First-principles data

GaIn4As2Sb3(100) surface in I-4m2, 6.7 Å thick film; AM05 (remark: doubtful: the gap is so narrow that the bands may be crossed or inverted); computed band gap 0.08 eV
Al2GaCa2 in C2/m, neutral aluminum-site vacancy (VAl) (4-fold site), 30-atom simulation cell; r2SCAN+SOC; density of electronic states g(E) within roughly 0.4 eV on either side of the Fermi level 0.466 states/eV per atom
ordered In0.5Al0.5N(010) surface in Pna21, 16.6 Å thick film; HSE06; computed minimum direct band gap 2.551 eV [experiment: In0.5Al0.5N (alloy, wurtzite, P63mc): optical gap = 2.56 eV (film, sputtered on sapphire, degenerate n-type 10^20-10^21 cm-3, Burstein-Moss shifted)]
Ga4Ir2Sc3(100) surface in C2/m, 8.5 Å thick film; PBEsol; E_vac − EF 4.14 eV
SnGe4Se2Te3(11-20) surface in R3m, 6.2 Å thick film; MACE-MPA-0 (machine-learned potential) (remark: doubtful: the cell's symmetry or starting geometry may have kept it from a lower structure); E_surf 0.30 J/m2
Al2Cu2Pd2TiZr in P-4m2; r²SCAN; density of electronic states g(E) within roughly 0.4 eV on either side of the Fermi level 0.428 states/eV per atom
Yb5Ag3 in Fmmm, neutral Yb vacancy (site 3 of 3), 32-atom cell; PBEsol (remark: doubtful: the average over energy may be far from the value at the Fermi level itself, and can even change the other way); density of electronic states g(E) within roughly 0.4 eV on either side of the Fermi level 6.685 states/eV per atom
CuSr2 in I4/mcm, nickel dopant on a copper site (NiCu), substitution level 1/8; PBEsol; substitution energy 0.21 eV
Ti3In in Pm-3n, neutral Ti-on-In antisite, 32-atom cell, In-rich; PET-MAD-S 1.6 (machine-learned potential); formation energy E_f 1.21 eV
NbPbO3 in Pm-3m, indium dopant on a lead site (InPb), 14.3% In-doped; LDA; density of electronic states g(E) within roughly 0.4 eV on either side of the Fermi level 0.325 states/eV per atom
RbPdF6 in R-3m, (11-20) surface, 7.7 Å film; vdW-DF3-opt1 (remark: doubtful: it includes the strain energy of another functional's geometry); E_surf 0.20 J/m2
CuYTe2 in P2/m, arsenic dopant on a tellurium site (AsTe) (next to 2 Cu), substitution level 1/16; HSE06; computed width of the largest electronic gap close to EF 0.814 eV; computed gap between the highest occupied and lowest unoccupied levels 0.000 eV [experiment: undoped CuYTe2 (low-temperature trigonal, P-3m1): band gap = 0.6 eV (ceramic)]
PdLi2I6 in P-31m, 2D form, 1L nanosheet; mBEEF; VBM depth below vacuum 6.62 eV
AgAu2Pd5 in Pbam, neutral silver antisite on the gold site (AgAu), 32-atom simulation cell; MS-B86bl; density of electronic states g(E) within roughly 0.4 eV on either side of the Fermi level 1.071 states/eV per atom
D024 Pt3Ti in P63/mmc, magnesium dopant on a titanium site (MgTi) (site 2 of 2), substitution level 1/12; r²SCAN; density of electronic states g(E) within roughly 0.4 eV on either side of the Fermi level 0.455 states/eV per atom
TaH2, (111) film, about 10 Å thick, with O for the outermost H; PBEsol; thickness between the outermost atoms 9.888 Å; substituent–host NN distance in the slab 2.094 Å